Compound, Space group, Case, Theory, Result, experimental value
Zn2Be2NaP3, "R3m, rhombohedral", "R3m ordered phase, 50% dissimilar pairs", r2SCAN, threshold energy for strong absorption (10 per micrometer) 2.230 eV; optical reflectivity at a wavelength of 589 nm 32.54 %; refractive index at 589 nm 3.630; k (589 nm) 0.291; refractive index at 193 nm 1.329; k (193 nm) 2.739, -
VAlO4, "I4_1/amd, tetragonal", using the ScVO4 cell parameters, r2SCAN, threshold energy for strong absorption (10 per micrometer) 3.255 eV; optical reflectivity at a wavelength of 589 nm 17.88 %; refractive index at 589 nm 2.465; k (589 nm) 0.000; refractive index at 193 nm 1.958; k (193 nm) 1.227, -
BiAlO3, "C2/m, monoclinic", under biaxial strain of +2% in the (001) plane, PBE0, threshold energy for strong absorption (10 per micrometer) 5.073 eV; optical reflectivity at a wavelength of 589 nm 13.15 %; refractive index at 589 nm 2.138; k (589 nm) 0.000; refractive index at 193 nm 2.727; k (193 nm) 0.809, -
ZrAg2Rb2Se4, "C222, orthorhombic", -, HSE06, threshold energy for strong absorption (10 per micrometer) 3.549 eV; optical reflectivity at a wavelength of 589 nm 15.93 %; refractive index at 589 nm 2.329; k (589 nm) 0.000; refractive index at 193 nm 1.861; k (193 nm) 1.203, -
Ga2Ca2O5, "Ima2, orthorhombic", uniaxial [010] strain of -1.2%, PBEsol, threshold energy for strong absorption (10 per micrometer) 4.313 eV; optical reflectivity at a wavelength of 589 nm 12.22 %; refractive index at 589 nm 2.075; k (589 nm) 0.000; refractive index at 193 nm 2.415; k (193 nm) 0.756, -
MgHg3Se2Te2, Cmm2, -, r2SCAN0, threshold energy for strong absorption (10 per micrometer) 2.078 eV; optical reflectivity at a wavelength of 589 nm 28.61 %; refractive index at 589 nm 3.212; refractive index at 193 nm 2.205; k (193 nm) 1.394, -
Pb2Cd2Se3Te, "P3m1, trigonal", -, r2SCAN, threshold energy for strong absorption (10 per micrometer) 1.958 eV; optical reflectivity at a wavelength of 589 nm 31.37 %; refractive index at 589 nm 3.318; k (589 nm) 0.833; refractive index at 193 nm 1.338; k (193 nm) 1.698, -
AlTiO3, "R3m, rhombohedral", -, r2SCAN, threshold energy for strong absorption (10 per micrometer) 0.895 eV; optical reflectivity at a wavelength of 589 nm 14.34 %; refractive index at 589 nm 2.219; k (589 nm) 0.022; refractive index at 193 nm 2.037; k (193 nm) 1.342, -
Ga2CdTe4, "P-42m, tetragonal", using the MgGa2Te4 cell parameters, PBEsol, threshold energy for strong absorption (10 per micrometer) 1.731 eV; optical reflectivity at a wavelength of 589 nm 36.72 %; refractive index at 589 nm 3.854; k (589 nm) 0.895; refractive index at 193 nm 1.217; k (193 nm) 2.239, unstrained Ga2CdTe4 (I-4): refractive index = 3 (spectroscopic ellipsometry)
Nb2CdO6, "C2/m, monoclinic", under biaxial strain of -3.6% in the (001) plane, LAK, threshold energy for strong absorption (10 per micrometer) 4.706 eV; optical reflectivity at a wavelength of 589 nm 14.36 %; refractive index at 589 nm 2.220; k (589 nm) 0.000; refractive index at 193 nm 2.258; k (193 nm) 1.425, -
PbSrK2Si2O7, "P3, trigonal", using the K2SrPbGe2O7 cell parameters, PBEsol, threshold energy for strong absorption (10 per micrometer) 3.761 eV; optical reflectivity at a wavelength of 589 nm 9.375 %; refractive index at 589 nm 1.883; k (589 nm) 0.000; refractive index at 193 nm 1.627; k (193 nm) 0.385, -
CsRbLa2O4, P-6m2, -3% uniaxial strain along [1-100], PBEsol, threshold energy for strong absorption (10 per micrometer) 4.176 eV; optical reflectivity at a wavelength of 589 nm 13.31 %; refractive index at 589 nm 2.149; k (589 nm) 0.000; refractive index at 193 nm 2.181; k (193 nm) 1.048, -